DFT results

Task: estimate the PBE result for tetragonal BaTiO3 (P4mm, tetragonal).
Answer: heat of formation -3.1 eV atom⁻¹
In the lab, it shows a formation enthalpy of -1659.8 kJ/mol (298 K).

Q: What does revPBE give for Pb2SeTe (P3m1, trigonal)?
A: The heat of formation is -0.4 eV atom⁻¹.

Task: estimate the rev-vdW-DF2 result for PbBi4Te7 (P-3m1).
Answer: heat of formation -0.3 eV atom⁻¹
Experimentally, it has a formation enthalpy of -223 kJ/mol, or -0.193 eV/atom.

Task: estimate the optB88-vdW result for CaAlSiH (P3m1, trigonal).
Answer: heat of formation -0.5 eV atom⁻¹

Q: What does PBE give for a sheet of As2Br2ClI3?
A: The heat of formation is -0.5 eV atom⁻¹.

Task: estimate the PBEsol+D3(BJ) result for CdF2 (P42/mnm, tetragonal).
Answer: heat of formation -2.2 eV atom⁻¹
In experiments on CdF2 (Fm-3m), the formation enthalpy is -700 kJ/mol (298 K, thermochemical tables).

Q: What does PBE+D3(BJ) give for WReS4 (Pm, monoclinic)?
A: The heat of formation is -0.7 eV atom⁻¹.

Q: What does PBE+D3(BJ) give for Pt3Se4Te2 (P3m1, trigonal)?
A: The heat of formation is -0.4 eV atom⁻¹.